Simulation summary

tetragonal LiSiBO4 (I-4, no. 82) by HSE06 → average volume per atom 9.4 Å³ per atom [experimental value: volume 9.29 Å³/atom (diffraction)]
MgSb2 (Immm) by r2SCAN+rVV10 → G 27 GPa, tensile modulus 71 GPa
hexagonal Ta3GeC2 (P63/mmc, no. 194), (10-10)-oriented surface by r²SCAN → surface energy γ 1.84 J m⁻²
LaFe4Sb12 (Im-3) by r²SCAN → maximum local moment m_max 1.13 μ_B, μ_0M_s 0.00 T, unsigned degree of spin polarisation at EF 0.00 %, min(E_non-FM) − EFM -16 meV per magnetic atom
monoclinic Mg2RuSi2 (C2/m, no. 12) by r2SCAN+rVV10 → net magnetization 0.00 μB/atom
tetragonal CoRu6Si (P4/mmm, no. 123) by r²SCAN → hyperbolic bandwidth 0.00 eV, chroma C* 1, L* 87, a* -1, b* 1, minimum principal-axis plasma energy ħω_p,min 3.32 eV
cubic PbCr4S8 (F-43m, no. 216) by r²SCAN → r²SCAN fraction of the positive part of CTE(300 K) compensated by modes with γi < 0 2 %, mean linear thermal expansion coefficient at 300 K within the full quasi-harmonic approximation (r2SCAN) 9.7 10⁻⁶/K
orthorhombic Y3AgN (Imma, no. 74) by r²SCAN → ΔHf -0.92 eV atom⁻¹
trigonal ordered MoSe0.5S1.5 (P3m1, no. 156) by r2SCAN+rVV10 → lattice thermal conductivity along the a axis at 300 K from the Boltzmann transport equation with r2SCAN 81.78 W m⁻¹ K⁻¹, lattice thermal conductivity along the b axis at 300 K (BTE, r2SCAN) 81.78 W m⁻¹ K⁻¹, κph ∥ c (300 K, BTE, r2SCAN) 1.78 W m⁻¹ K⁻¹, phonon mean free path at which the normalized cumulative κL reaches 0.5 (BTE with r2SCAN, T = 300 K) 148.9 nm, direction-averaged phonon thermal conductivity of the isotopically pure crystal at 300 K from the Boltzmann transport equation with r2SCAN 64.04 W m⁻¹ K⁻¹, r2SCAN BTE 4ph share of heat-carrying phonon scattering at T = 300 K 2.0 %
orthorhombic Sc3AgS (Pnma, no. 62) by r²SCAN → r2SCAN plasma frequency 1.96 eV, electrical resistivity of a square nanowire 8 nm wide at 300 K (r2SCAN) 57.5 uOhm cm, electrical resistivity due to phonon scattering at 77 K, calculated with Ziman's formula and the r2SCAN functional 15.28 uOhm cm, r2SCAN Drude scattering time τ at 300 K 13.3 fs, phonon-limited (1/ρ)(dρ/dT) at T = 300 K from r2SCAN 0.364 % per K, resistivity anisotropy ρ_max/ρ_min (r2SCAN) 7.97
orthorhombic Al5As3Se2S (Pmm2, no. 25), carriers: both by PBEsol, with HSE06's band energies → μh (best axis, full matrix elements) 180 cm²/(V s), weighted hole mobility μ(m*_DOS/me)^(3/2) 97 cm²/(V s), τm (holes) 20 fs, thermopower magnitude at a hole density of 10¹⁸ cm⁻³ from the same model 440 μV/K, relative contribution of acoustic modes to the resistivity of holes, to the nearest 5% 15 %, HSE06 valence-band density-of-states mass 1.13 m0
orthorhombic Mg3FeSi2O8 (Pmc21, no. 26) by r2SCAN+U → ρ_calc 3.53 g cm⁻³, signed distance to the hull of all other phases (positive above) 1 meV per atom
cubic ordered Mg0.75Hg0.25Se (P-43m, no. 215), gap: HSE06, wavelength: 589, thickness: 500 by r2SCAN+rVV10 → calculated Kane parameter Ep for the transition across the lowest direct bandgap 9.13 eV
zavaritskite (bismuthyl fluoride), gap: HSE06, wavelength: 589, thickness: 500 by r2SCAN with spin-orbit coupling, by independent particles and with the shift to HSE06's gap, where absorption reaches 1 per μm (remark: 0.53 eV above the gap) → photon energy at which the absorption coefficient reaches 1 μm⁻¹ with spin-orbit coupling 4.57 eV
orthorhombic Ba2Cu3Sn5 (Ibam, no. 72), (010)-oriented surface by r²SCAN → vacuum work function 3.78 eV
triclinic InSe3 (P1, no. 1) by HSE06 → calculated bandgap energy 1.28 eV
double perovskite Sr2AlSbO6, (210)-oriented surface by r2SCAN+rVV10 → surface energy γ 1.71 J m⁻²
Fe14CoGe (Cmmm) by phonons alone in PBEsol, with the spins held in order, at 300 K → electronic mean free path ℓ (300 K, phonon scattering only) 6.6 nm, phonon-limited electrical resistivity at 300 K 21.02 uOhm cm
Pm2Ag (P4/mmm), (110) surface by r²SCAN → vacuum work function 2.96 eV
Sr2MgGe2O7 melilite by r2SCAN+rVV10 → ΔHf -2.65 eV atom⁻¹
orthorhombic Sr2Ni3Ge5 (Ibam, no. 72) by r²SCAN → ΔHf -0.47 eV atom⁻¹
orthorhombic BaZn2Sb2 (Pnma, no. 62) by PBEsol → ρ_calc 6.35 g cm⁻³, signed distance to the hull of all other phases (positive above) -31 meV per atom, total DOS at the Fermi energy 0.06 per eV per atom
orthorhombic Na2HgF6 (Pnnm, no. 58) by r²SCAN → G 7 GPa, tensile modulus 18 GPa
chalcopyrite BeGeP2, (001)-oriented surface by r²SCAN → surface energy γ 1.25 J m⁻²